rutile SnO2 (P42/mnm), at 5 GPa / GGA-PBE / volume: 12.2 Å³/atom; vs observed: SnO2 (P42/mnm) at ambient pressure: volume = 11.91 Å³/atom (diffraction)